Benchmark for NdCu2In (Fm-3m)

### Lattice constant a
| source | value | notes |
|---|---|---|
| lab | 6.735 Å | MnCu2Al type |
| lab | 6.746 Å | diffraction |
| lab | 6.736 Å | - |
| DFT-PBEsol | 6.65 Å | calculated |

### Volume
| source | value | notes |
|---|---|---|
| lab | 19.19 Å³/atom | diffraction |
| lab | 19.10 Å³/atom | diffraction |
| PET-OMat-S (machine-learned potential) | 19.31 Å³/atom | calculated |
| DFT-PBEsol | 18.38 Å³/atom | calculated |
| DFT (r2SCAN) | 19.14 Å³/atom | calculated |